Simulation summary

Compound, Space group, System, lab value, Theory, Remark, Calculated widest gap near the Fermi level [eV], Calculated gap between filled and empty levels [eV]
monoclinic ZnS, No. 8, "indium-on-zinc substitution (InZn) (site 3 of 6), 1 in 18", "undoped ZnS (β, F-43m): band gap = 3.66 eV", PBE, "doubtful: the moment doesn't fit the electron count, so bands are partly filled on this k-mesh", 1.559, 0.000
Mg2CdZn3O6, R3, "neutral Mg interstitial, 24-atom cell", -, HSE06+D3(BJ), -, 1.713, 0.712
H3AlS3, P212121, -, -, HSE06@PBE, -, 3.800, 3.800
ordered SnS0.25Se1.75, -, 2D slab, -, HSE06, -, 1.471, 1.471
trigonal ordered CdSe0.25Te0.75, No. 156, "neutral vacancy on the cadmium sublattice (VCd) (site 4 of 4), 32-atom cell", -, PBE, -, 0.569, 0.000
Rh2O3(II)-type In2O3, -, "chlorine-on-oxygen substitution (ClO) (site 1 of 2), 1 in 24", undoped In2O3 (Ia-3): band gap = 2.6 eV, r2SCAN+rVV10, -, 1.365, 0.000
InAlSbBi, R3m, "neutral Sb vacancy, 28-atom cell", -, LDA, -, 0.270, 0.000
monoclinic SrSO3, No. 11, -, -, r2SCAN, -, 4.981, 4.981
ScCu3In2O6, C2/m, -, -, PBEsol, -, 0.935, 0.935
cubic AlN, No. 216, "cadmium-on-aluminum substitution (CdAl), 1 in 27", "undoped AlN (zinc blende, F-43m): band gap = 5.34 eV (indirect)", r2SCAN, -, 3.261, 0.000
Al2Se3, R3, -, Al2Se3 (α): band gap = 3.1 eV, PBE+D3, -, 1.214, 1.214
monoclinic Mg6As2BiSb, No. 5, -, -, HSE06@PBE, -, 1.172, 1.172
rhombohedral C3Si2, No. 160, "neutral vacancy on the carbon sublattice (VC) (site 1 of 6), 40-atom cell", -, HSEsol, -, 0.832, 0.832
tetragonal ordered Mg0.2Zn0.8O, No. 119, "chlorine-on-oxygen substitution (ClO) (site 3 of 3), 20% Cl", "Mg0.2Zn0.8O (wurtzite, P63mc): band gap = 3.58 eV (film, 300 K, UV-Vis transmittance and reflectance)", PBE, -, 1.036, 0.000
orthorhombic ordered W0.25Mo0.75S2, No. 25, "neutral vacancy on the sulfur sublattice (VS) (site 4 of 4), 24-atom cell", -, PBE+D3(BJ), -, 0.212, 0.212
wurtzite GaN, -, "oxygen-on-nitrogen substitution (ON), under +2% of biaxial strain in the (0001) plane, 6.25% O", "undoped GaN (2H, P63mc): band gap = 3.4 eV", PBEsol, -, 1.467, 0.000
GeSi3, Pmm2, "neutral Si-on-Ge antisite, under +1% of biaxial strain in the (100) plane ({110} on the underlying cubic axes), 32-atom cell", -, PBEsol, -, 0.231, 0.231
rock-salt ScN, Fm-3m, "neutral N vacancy, 32-atom cell", "undoped ScN (rock salt, Fm-3m): band gap = 1.2 eV (ARPES)", r2SCAN, -, 0.415, 0.000
Sb2STe2, -, 2D slab, -, PBE+D3(BJ), -, 0.815, 0.815
trigonal Ba3SrNb2O9, No. 164, "nitrogen-on-oxygen substitution (NO) (6-fold site), 1 in 18", -, vdW-DF2, -, 1.411, 0.140
LiAgCl2, I41/amd, "Hg substituting for Ag, 1 in 8", -, revPBE, -, 0.539, 0.000
BiSb3Te6, Cm, -, "BiSb3Te6 (alloy, R-3m): band gap = 0.17 eV (FTIR absorption edge)", PBE0, -, 0.841, 0.841
orthorhombic GeSi5, No. 36, "phosphorus-on-germanium substitution (PGe), 16.7% P", -, GFN1-xTB (tight binding), -, 0.302, 0.000
monoclinic ordered Si0.5Ge0.5, No. 11, "arsenic-on-germanium substitution (AsGe) (next to 3 Ge and 1 Si), under -1.2% of biaxial strain in the (001) plane ({110} on the underlying cubic axes), 1 in 16", "Si0.5Ge0.5 (alloy, amorphous): optical gap = 1.45 eV (film, hydrogenated a-Si,Ge:H, about 50 at.% Ge, glow discharge, Tauc plot)", PBE, -, 0.303, 0.000